[DFT-r2SCAN] monoclinic Cr3PbS5 (C2/m, No. 12): volume per atom = 19.4 Å³ per atom
[DFT-r2SCAN] Ca2Ag (Pnma): volume per atom = 33.2 Å³ per atom
[r²SCAN+U] cubic Mn4Cu3O12 (Im-3, No. 204): volume per atom = 9.5 Å³ per atom
[r²SCAN+rVV10] trigonal K2FrH3 (P-3m1, No. 164): volume per atom = 25.5 Å³ per atom
[DFT-r2SCAN] tetragonal ScGeSe (P4/nmm, No. 129): volume per atom = 19.6 Å³ per atom
[r²SCAN+rVV10] Rb2PdBr3Cl (Amm2): volume per atom = 34.6 Å³ per atom
[r²SCAN+rVV10] MgSnI4 (C2/m): volume per atom = 37.8 Å³ per atom
[r²SCAN+rVV10] orthorhombic C11H10Cl2N2O9 (P21212, No. 18): volume per atom = 10.0 Å³ per atom
[DFT-r2SCAN] monoclinic ZnPtPd (Cm, No. 8): volume per atom = 14.4 Å³ per atom
[r²SCAN+rVV10] tetragonal Bi2Au2Sr (I4/mmm, No. 139): volume per atom = 27.6 Å³ per atom
[r²SCAN+rVV10] orthorhombic TaMnTe5 (Cmcm, No. 63): volume per atom = 28.0 Å³ per atom
[DFT-r2SCAN] tetragonal AuPd6La (P4/mmm, No. 123): volume per atom = 17.0 Å³ per atom
[DFT-r2SCAN] rhombohedral Zr3Na4S8 (R-3m, No. 166): volume per atom = 23.6 Å³ per atom
[DFT-r2SCAN] tetragonal Pt2Ta (I4/mmm, No. 139): volume per atom = 16.1 Å³ per atom [measured: Pt2Ta (Cmcm): volume = 15.90 Å³/atom (diffraction)]
[DFT-r2SCAN] tetragonal Pt2Sc2Ba (I4/mmm, No. 139): volume per atom = 24.4 Å³ per atom
[r²SCAN+U+rVV10] KNa2VBr6 (R3): volume per atom = 29.8 Å³ per atom